Calculations on Ta3Pt (space group Pm-3n) with DFT-PBEsol (remark: without LO-TO splitting) yield a highest zone-center phonon frequency of 235 cm-1. With SevenNet-0 (machine-learned potential), we obtain for tetragonal AlHf$_4$P (space group I422) (remark: without LO-TO splitting) a highest zone-center phonon frequency of 304 cm-1. Calculations on TaSi2 (space group Fddd) with DFT-HSE06 (remark: without LO-TO splitting) yield a highest zone-center phonon frequency of 453 cm-1. Calculations on tetragonal GePdNi$_2$Si$_2$ (space group P4mm) with DFT-PBEsol (remark: without LO-TO splitting) yield a highest zone-center phonon frequency of 366 cm-1. With PET-MAD-S 1.6 (machine-learned potential), we obtain for rhombohedral Zn$_3$Mg$_2$S$_2$Te$_3$ (space group R3m) (remark: without LO-TO splitting) a highest zone-center phonon frequency of 369 cm-1. With DFT-PBEsol, we obtain for tetragonal Ga$_2$ZnCuBa (space group I$\bar{4}$m2) (remark: without LO-TO splitting) a highest zone-center phonon frequency of 193 cm-1. With DFT-r2SCAN, we obtain for cubic Ga$_2$SrO$_4$ (space group Fd$\bar{3}$m) (constrained to the SrSc$_2$O$_4$ lattice) (remark: without LO-TO splitting) a highest zone-center phonon frequency of 620 cm-1. Calculations on orthorhombic LiK$_3$Rb$_2$O$_2$Te (space group Pmm2) with SevenNet-0 (machine-learned potential) (remark: without LO-TO splitting) yield a highest zone-center phonon frequency of 827 cm-1. With DFT-r2SCAN, we obtain for cubic Zn$_2$NiHf (space group F$\bar{4}$3m) (constrained to the HfPdZn$_2$ lattice) (remark: doubtful: differences from other cells or methods may come from unequal k-meshes, smearings or other settings; without LO-TO splitting) a highest zone-center phonon frequency of 178 cm-1. With optB88-vdW, we obtain for hexagonal LiSrSb (space group P$\bar{6}$m2) (constrained to the SrLiBi lattice) (remark: without LO-TO splitting) a highest zone-center phonon frequency of 342 cm-1. Calculations on delafossite GaCuO$_2$ (at p = 10 GPa) with r2SCAN+D3(BJ)-ATM (remark: without LO-TO splitting) yield a highest zone-center phonon frequency of 779 cm-1. As measured, GaCuO2 (rhombohedral delafossite, R-3m) at ambient pressure has a highest zone-centre phonon of 729 cm⁻¹ (Raman spectroscopy). With MACE-MPA-0 (machine-learned potential), we obtain for HfTiW6 (space group Cmmm) (remark: without LO-TO splitting) a highest zone-center phonon frequency of 267 cm-1. With DFT-r2SCAN, we obtain for rhombohedral Cr$_2$Ta$_3$ (space group R$\bar{3}$m) (remark: without LO-TO splitting) a highest zone-center phonon frequency of 265 cm-1. Calculations on tetragonal RhTaTi$_2$ (space group P4/mmm) with PET-OMat-S (machine-learned potential) (remark: without LO-TO splitting) yield a highest zone-center phonon frequency of 258 cm-1. With PET-OMat-S (machine-learned potential), we obtain for La2AuNi2 (space group Immm) (remark: without LO-TO splitting) a highest zone-center phonon frequency of 176 cm-1. Calculations on cubic La$_4$O (space group Pm$\bar{3}$m) with DFT-r2SCAN (remark: without LO-TO splitting) yield a highest zone-center phonon frequency of 247 cm-1. With MACE-MPA-0 (machine-learned potential), we obtain for tetragonal SnCuPd$_2$ (space group I4/mmm) (under biaxial strain of -1.5% in the (010) plane) (remark: without LO-TO splitting) a highest zone-center phonon frequency of 180 cm-1. With PET-OMAD-S (machine-learned potential), we obtain for rhombohedral RbGeH$_3$ (space group R3m) (constrained to the CsGeH$_3$ lattice) (remark: without LO-TO splitting) a highest zone-center phonon frequency of 1679 cm-1. Calculations on orthorhombic MgRb$_2$CsCl$_5$ (space group Immm) (constrained to the CsRb$_2$MgBr$_5$ lattice) with DFT-r2SCAN (remark: without LO-TO splitting) yield a highest zone-center phonon frequency of 233 cm-1. With DFT-r2SCAN, we obtain for tetragonal Zn$_2$HgCdS$_4$ (space group I$\bar{4}$) (remark: without LO-TO splitting) a highest zone-center phonon frequency of 316 cm-1. Calculations on tetragonal AgCoMg$_2$ (space group P4/mmm) with DFT-PBEsol (remark: without LO-TO splitting) yield a highest zone-center phonon frequency of 307 cm-1. With BEEF-vdW, we obtain for trigonal SnMgS$_2$ (space group P3m1) (remark: without LO-TO splitting) a highest zone-center phonon frequency of 313 cm-1. With DFT-HSE06, we obtain for CaZrB4 (space group P6/mmm) (remark: without LO-TO splitting) a highest zone-center phonon frequency of 774 cm-1. Calculations on CaTaIr2Al (space group I-4m2) with SOGGA11 (remark: without LO-TO splitting) yield a highest zone-center phonon frequency of 315 cm-1.